formula, symmetry, case, theory, mean atomic volume [Å3/atom], expt.
TaNbCo3Ga, P-6m2, -, PET-OMat-S (machine-learned potential), 13.3, -
Ga2NBr, P-6m2, -, rVV10, 21.9, -
6R-tantalum(IV) selenide, -, R3m (form 2) before relaxation, PBE+D3(BJ), 20.9, TaSe2 (P63/mmc): volume = 21.58 Å³/atom (diffraction)
Zn3PBi, Pmm2, +1.6% isotropic strain within the (001) plane, PBE, 23.1, -
ordered Sn0.625Ge0.375, P-43m, -2.4% isotropic strain within the (001) plane, PBE, 31.1, -
ordered Hf0.6Zr0.4N, R-3m, -1% isotropic strain within the (0001) plane, vdW-DF-C09, 11.6, -
YAH (yttrium monoaluminate), -, +4.5% isotropic strain within the (11-20) plane, PET-OMat-S (machine-learned potential), 12.6, unstrained YAlO3 (P63/mmc): volume = 12.34 Å³/atom (diffraction)
GeBi4Te7, P-3m1, -, LDA, 31.1, -
Hg3SSeTe, P3m1, -, PET-MAD-S 1.6 (machine-learned potential), 30.4, -
ordered Hg0.5Zn0.5S0.5Te0.5, R3m, -, LDA, 24.9, -
TlScS2, P63/mmc, +2% biaxial strain in the (0001) plane, RPBE, 25.3, -
ordered ZrS0.5Se0.75Te0.75, P3m1, -, rVV10, 27.1, -